HSE06 run on monoclinic Al1 As4 In4 P1 (Cm) finished: calculated band gap Eg = 1.0 eV
MACE-MPA-0 (machine-learned potential) run on Sr2BO3Br (P321) finished: V/N = 23 Å³/atom
OFR2 run on Zr2IrCo (R-3m) finished: calculated band gap Eg = 0.0 eV
OFR2 run on tetragonal Br1 Ce2 Cl1 Se2 (P-4m2), uniaxial [001] strain of +2%, laterally clamped (remark: doubtful: the average over energy may be far from the value at the Fermi level itself, and can even change the other way) finished: DOS near EF (about ±0.2 eV) = 1.758 states/eV per atom
HSE06 run on trigonal Cs2 La2 Se3 Te1 (P3m1) finished: calculated band gap Eg = 2.4 eV
r2SCAN+rVV10 run on PdSe (R-3m), on the lattice of PtSe finished: bulk elastic modulus = 57 GPa
HSE06 run on SnS (P21/m), +1.5% biaxial strain in the (010) plane finished: V/N = 25 Å³/atom; vs measured: unstrained SnS (Pnma): volume 24.54 Å³/atom (diffraction)
LAK run on BaSrSb2O6 (Cm) finished: conduction-band effective mass = 0.32 mₑ
PBEsol run on monoclinic Co3 Pt8 (C2/m) finished: formation energy from the elements = -0.1 eV/atom
PBEsol run on tetragonal Ni2 Ta1 W5 (P-4m2) finished: formation energy from the elements = 0.1 eV/atom
GW (G₀W₀@PBEsol) run on tetragonal Br6 Cs2 Hg1 Pd1 (I4/mmm), uniaxial strain ∥ [100]: -3% finished: calculated band gap Eg = 2.2 eV
HISS run on tetragonal Ca1 Ge1 Pt2 Si1 (P4/nmm) finished: calculated band gap Eg = 0.0 eV
PBEsol run on rhombohedral Fe1 Mn1 (R-3m) finished: lattice parameter along the a axis = 2.425 angstrom, cell length c = 11.91 angstrom, D_calc = 9.101 g/cm3, mean NN distance = 2.425 angstrom, minimum Fe–neighbor distance d_min = 2.425 angstrom
DD-r2SCANH run on tetragonal Al1 B2 In1 N4 (I-42m) finished: calculated direct band gap = 4.610 eV
r2SCAN run on trigonal Ca1 Cu2 O6 Zn3 (P31m) finished: bulk elastic modulus = 133 GPa
PET-MAD-S 1.6 (machine-learned potential) run on hexagonal C2 Sn1 Ta4 Te1 (P-6m2) finished: bulk elastic modulus = 166 GPa